First-principles data

r2SCAN gives Rh [Fm-3m] a particle elongation (Gibbs–Wulff construction) of 1, an ECS flatness of 1, a relative area of the most exposed facet family in the Wulff construction of 57 %, a weighted surface energy of the Wulff shape of 2.43 J/m², an energy of formation for a particle 5 nanometres in size of 0.265 eV per atom and a sphericity of the Wulff shape of 0.95.

r2SCANh gives ilmenite-type MgTiO₃ a net magnetic moment μ of 0.0 Bohr magnetons per atom.

r2SCAN gives Ca₂PbHfSi₂O₁₀ [P1̄, triclinic] a bulk modulus K of 118 GPa.

PBEsol, with faces that a learned potential relaxed and DFT didn't gives zircon-type HfSiO₄ an energy of formation of a 5 nm nanocrystal based on surface slabs optimised with an ML potential instead of DFT of -3.100 eV per atom.

r2SCAN+rVV10 predicts that In3TeSe3 [R-3] has a mass density of 5.69 g/cm^3, an energy relative to the most stable decomposition products of 109 meV per atom, a cohesive energy of the solid of 3.15 eV per atom and a Fermi-level density of states of 0.20 per eV per atom.

r2SCAN+rVV10 predicts that the (10-11) surface of Lu2ZrN2 [P-3m1] has a specific surface energy of 1.7 J/m².

r2SCAN+rVV10 gives KBa₂SbS₅ [I4/mcm, tetragonal] a theoretical bandgap energy of 0.9 eV.

r2SCAN gives a HfCo₃B₂(112̄2) slab [P6/mmm, hexagonal] (spin polarisation off) a specific surface energy of 3.2 J/m².

r2SCAN gives Tm₃AlO₆ [R3̄, rhombohedral] (remark: 4f moments left out) a net magnetic moment μ of 0.0 Bohr magnetons per atom.

r2SCAN gives Na₃Er₄MgPd₂₄O₃₂ [Imm2, orthorhombic] (remark: 4f moments left out) a net magnetic moment μ of 0.0 Bohr magnetons per atom.

r2SCAN+U gives LuBi₃O₆ [P2₁/m, monoclinic] a theoretical bandgap energy of 2.3 eV.

r2SCAN gives SiC [Pnnm] a conduction-band effective mass of 0.37 mₑ. Measurements on SiC (α, wurtzite, P63mc) find an electron mass of 0.6 m_e.

r2SCAN predicts that TiNb₁₅Co₁₆Ge₁₂Si₄ [Pm, monoclinic] has a bulk modulus K of 205 GPa.

HSE06 with spin-orbit coupling predicts that wurtzite BeTe has a minimum direct gap minus fundamental gap from HSE06 with spin-orbit coupling of 0.66 eV and a decrease in the HSE06 bandgap on including SOC of 0.33 eV.

r2SCAN gives Nb₂O₅ [Pnma, orthorhombic] a cell volume per atom of 16 Å³ per atom. In experiments on Nb2O5 (C2/c), the volume is 11.91 Å³/atom (diffraction).

r2SCAN predicts that Be3GePN5 [Pna21] has a shear modulus of 175 GPa and a Young's modulus of 415 GPa.

r2SCAN gives LiHgAl₃Si₃O₁₂ [P3̄, trigonal] a ΔEf of -2.8 eV per atom.

HSE06 gives Ga₈O₁₁F₂ [C2/m, monoclinic] a theoretical minimum direct energy gap of 4.39 eV and a theoretical E_gap with SO coupling of 4.32 eV.

r2SCAN gives the (105) surface of V6TcRu [I4/mmm] a work function Φ of 3.8 eV.

HSE06 predicts that In₂GaTe₃ [C2/m, monoclinic] has a ΔEf of -0.4 eV per atom.

r2SCAN predicts that Zr5N6 [C2/m] has a cell volume per atom of 13 Å³ per atom.

r2SCAN predicts that TaNb₂N₃ [R32, rhombohedral] has a ΔEf of -1.3 eV per atom.

r2SCAN predicts that NaSr₂Y₂Os₆Si₆ [I4/mmm, tetragonal] has a cell volume per atom of 21 Å³ per atom.

r2SCAN predicts that Ca₂Ir₂In [C2/c, monoclinic] has a mass density of 8.59 g/cm^3, an energy relative to the most stable decomposition products of 33 meV per atom, a cohesive energy of the solid of 4.69 eV per atom and a Fermi-level density of states of 0.58 per eV per atom.

r2SCAN+rVV10 predicts that Pt₄Ge [P3m1, trigonal] has a net magnetic moment μ of 0.0 Bohr magnetons per atom.

the study of adsorption in BEEF-vdW (on RPBE's structures) predicts that a Pt₄Ga₂AlGe(001) slab [Pmn2₁, orthorhombic] (slab: large) has a standard deviation σ_BEEF of the binding energy of adsorbed CO of 0.26 eV.

r2SCAN gives WMo35N19 [Cm] a mass density of 9.70 g/cm^3, a cohesive energy of the solid of 5.74 eV per atom and a Fermi-level density of states of 0.44 per eV per atom.

HSE06 gives Ca14YRuO4(O2)14 [I-4m2] a theoretical bandgap energy of 1.5 eV.

r2SCAN, against HSE06's band edges predicts that a C-on-N substitution in Li₃MgSiN₃ [Pbca, orthorhombic] has a donor level below the CBM of 3.40 eV, a dopant acceptor ionisation energy from the valence-band edge of 1.80 eV and a depth of the defect's deepest level from the nearer band edge of 1.80 eV.

r2SCAN+U gives K₃WO₅ [P4/nmm, tetragonal] a mass density of 3.45 g/cm^3 and an energy relative to the most stable decomposition products of 96 meV per atom.

r2SCAN+U predicts that Co₄B₆O₁₃ [I4̄3m, cubic] has a shear modulus of 94 GPa and a Young's modulus of 243 GPa.

r2SCAN+rVV10 gives an Ac₂SbP(101̄0) slab [P6₃/mmc, hexagonal] a specific surface energy of 0.9 J/m².